Calculated properties

Within r2SCAN meta-GGA, monoclinic RhSi15C16 [Cm] is found to have an average volume per atom of 10.5 Å³ per atom.
Within r2SCAN meta-GGA, hexagonal Ta2V3Mn [P63/mmc] is found to have an average volume per atom of 14.4 Å³ per atom.
hexagonal CaIn2P2 [P63/mmc] was studied in r²SCAN+rVV10, where its average volume per atom equals 24.5 Å³ per atom. Experiment gives it a volume of 24.39 Å³/atom (90 K, diffraction).
Within r²SCAN+rVV10, columbite-type cadmium metatantalate is found to have an average volume per atom of 12.3 Å³ per atom.